Calculated properties

| Crystal | Symmetry | System | Functional | Result | expt. |
|---|---|---|---|---|---|
| sphalerite (ZnS) | - | at a pressure of 5 GPa | GGA-PBE | electron band mass 0.18 m_e | ZnS (F-43m) at ambient pressure: electron mass = 0.2 m_e (infrared cyclotron resonance in pulsed fields) |
| Sr2PI | R-3m, no. 166 | - | HSE06@PBE | calculated smallest direct gap 2.416 eV | - |
| zincblende CdTe | F-43m, no. 216 | +1.5% biaxial strain in (001), no Poisson relaxation | GGA-PBEsol | average nearest-neighbor distance 2.843 angstrom; minimum first-shell distance around Te 2.843 angstrom; maximum distance from Te to its first-shell neighbors 2.843 angstrom | - |
| tetragonal PdO | P42/mmc, no. 131 | at a pressure of 10 GPa | GGA-PBE | lowest zone-center optical phonon frequency (negative if imaginary) 153.3 cm^-1 | - |